[PET-OMAD-S (machine-learned potential)] W4Si3Ge5 [Imm2]: atomic volume = 14.3 Å^3/atom
[r²SCAN+D3(BJ)] AlInO3 [C2/m]: atomic volume = 11.4 Å^3/atom
[HSE12] lonsdaleite Si, +1% [0001] uniaxial strain: atomic volume = 20.1 Å^3/atom; vs experiment: unstrained Si (Fd-3m): volume 20.02 Å³/atom (diffraction)
[PBEsol] Ga5FeHf [P4/mmm], -1.2% [100] uniaxial strain: atomic volume = 15.4 Å^3/atom
[TM] Sc3C2 [P-3m1]: atomic volume = 16.3 Å^3/atom
[optB88-vdW] Ta3N [P-6m2]: atomic volume = 14.9 Å^3/atom
[r2SCAN] W2Pt2TiHf [Imm2]: atomic volume = 17.2 Å^3/atom
[r2SCAN] Al4MnTi3Y2C2 [Fmmm] (remark: not the ground state): atomic volume = 16.8 Å^3/atom
[HSE06] WAsO4 [Amm2]: atomic volume = 15.6 Å^3/atom
[BEEF-vdW] Sr3BaSbBr5 [Imm2], -1.6% biaxial strain parallel to (010): atomic volume = 38.6 Å^3/atom
[BEEF-vdW] TiCu2 [Cmcm]: atomic volume = 13.7 Å^3/atom
[PBEsol] NaScCdF6 [P3]: atomic volume = 11.0 Å^3/atom
[PET-OMat-S (machine-learned potential)] AuNbTiTa [P4mm]: atomic volume = 17.7 Å^3/atom
[PBEsol] K2HOCl [P21/m], +1% uniaxial strain along [001]: atomic volume = 20.6 Å^3/atom
[PBEsol+D3(BJ)] AlB2P3 [P3m1], +1.5% [0001] uniaxial strain: atomic volume = 14.2 Å^3/atom
[PET-OMat-S (machine-learned potential)] Al3NiTi2 [R-3m]: atomic volume = 15.0 Å^3/atom